Computed values

crystal; space group; case; method; calculated energy gap [eV]; experimental value
lead telluride; Pnma, No. 62; using the TiTe cell parameters; DFT (r2SCAN); 0.00; unstrained PbTe (Fm-3m): band gap = 0.3 eV (298 K)
calcium copper platinum silicide (CaCuPtSi2); I-4m2, No. 119; -1.2% biaxial strain parallel to (001); DFT (LDA); 0.00; -
gallium phosphide; P42/mnm, No. 136; -; DFT (PBEsol); 1.05; GaP (zinc blende, F-43m): band gap = 2.34 eV (10 K)
ordered AlP0.25As0.75; P-4m2, No. 115; -; rSCAN; 1.69; -